With PBE+U, we obtain for monoclinic Y₂CoCrO₆ (No. 14) a lattice constant a of 7.529 Å, a lattice constant b of 5.242 Å, a lattice constant c of 5.553 Å and a β of the conventional cell of 90.80 °.
Calculations on orthorhombic FePtPd₂Ni₄ (No. 25) (+1% isotropic strain within the (010) plane) with PBEsol yield a lattice constant a of 3.730 Å, a lattice constant b of 3.667 Å, a lattice constant c of 7.232 Å, a density of 11.73 g/cm³, a mean distance to the nearest neighbour of 2.506 Å and a shortest distance from Pt to its first shell of neighbours of 2.607 Å.
With PBEsol, we obtain for pseudobrookite Fe₂TiO₅ (+3% isotropic strain within the (100) plane) a lattice constant a of 3.601 Å, a lattice constant b of 10.16 Å, a lattice constant c of 10.12 Å, a density of 4.295 g/cm³, a mean distance to the nearest neighbour of 1.915 Å and a shortest distance from Ti to its first shell of neighbours of 1.894 Å. Measurements on Fe2TiO5 (pseudobrookite, orthorhombic, Fe/Ti disordered, Cmcm) find a = 3.732, b = 9.812 Å (single crystal, Cmcm setting, diffraction, on the paper's own axes). Measurements on unstrained Fe2TiO5 (pseudobrookite, Cmcm) find a density of 4.39 g/cm³ (mineral specific gravity).
Calculations on hexagonal WReS₄ (No. 187) with PBE+D3(BJ) yield a lattice constant a of 3.146 Å, a lattice constant c of 12.01 Å, a density of 8.038 g/cm³ and a mean distance to the nearest neighbour of 2.403 Å.
With PBE, we obtain for tetragonal Co₂ZrSi₂ (No. 139) (-1% isotropic strain within the (110) plane) a lattice constant a of 3.735 Å, a lattice constant c of 9.578 Å, a density of 6.596 g/cm³, a mean distance to the nearest neighbour of 2.361 Å, a shortest distance from Co to its first shell of neighbours of 2.234 Å and a longest distance from Co to its first shell of neighbours of 2.234 Å.
Calculations on tetragonal Ga₂AlAs₃ (No. 119) (+3% isotropic strain within the (001) plane) with PBE yield a lattice constant a of 4.188 Å, a lattice constant c of 16.72 Å, a density of 4.429 g/cm³, a mean distance to the nearest neighbour of 2.512 Å, a shortest distance from As to its first shell of neighbours of 2.507 Å and a longest distance from As to its first shell of neighbours of 2.522 Å.
With PBEsol, we obtain for aktashite (Cu₆Hg₃As₄S₁₂) (-2% [0001] uniaxial strain) a lattice constant a of 13.71 Å, a lattice constant c of 9.063 Å, a density of 5.631 g/cm³, a mean distance to the nearest neighbour of 2.292 Å, a shortest distance from S to its first shell of neighbours of 2.234 Å and a longest distance from S to its first shell of neighbours of 2.568 Å. Experimentally, unstrained Cu6Hg3As4S12 (aktashite, R3) has a = 13.73, c = 9.329 Å and a density of 5.5 g/cm³ (experimental density).
With PBE, we obtain for orthorhombic ZrVBi₃Sb (No. 58) a lattice constant a of 10.03 Å, a lattice constant b of 15.15 Å and a lattice constant c of 4.018 Å.
Calculations on monoclinic ordered Sn₀.₆₂₅Ge₀.₃₇₅ (No. 8) (+1% [010] uniaxial strain) with r2SCAN yield a lattice constant a of 16.27 Å, a lattice constant b of 4.447 Å, a lattice constant c of 7.605 Å, a density of 5.513 g/cm³, a mean distance to the nearest neighbour of 2.640 Å and a shortest distance from Sn to its first shell of neighbours of 2.646 Å.
Calculations on rhombohedral CuTaO₃ (No. 167) (pressure: 6 GPa) with PBEsol yield a lattice constant a of 5.137 Å, a density of 9.085 g/cm³, a mean distance to the nearest neighbour of 1.959 Å and a mean distance from the Ta site to its 6 nearest neighbours of 1.987 Å.
With r2SCAN, we obtain for triclinic H₂ZnSO₅ (No. 2) (-3.6% isotropic strain within the (100) plane) a lattice constant a of 5.250 Å, a lattice constant b of 4.947 Å, a lattice constant c of 7.218 Å, a density of 3.552 g/cm³, a mean distance to the nearest neighbour of 1.371 Å and a shortest distance from Zn to its first shell of neighbours of 2.010 Å. In experiments on unstrained H2ZnSO5 (C2/c), the density is 3.28 g/cm³ (288 K).
Calculations on monoclinic MnBr₂ (No. 12) (+0.8% isotropic strain within the (001) plane) with r2SCAN+rVV10 yield a lattice constant a of 6.693 Å, a lattice constant b of 3.863 Å, a lattice constant c of 6.615 Å, a density of 4.432 g/cm³, a mean distance to the nearest neighbour of 2.686 Å and a shortest distance from Br to its first shell of neighbours of 2.686 Å. As measured, unstrained MnBr2 (CdI2 type, P-3m1) has a density of 4.385 g/cm³ (298 K, pycnometry in toluene).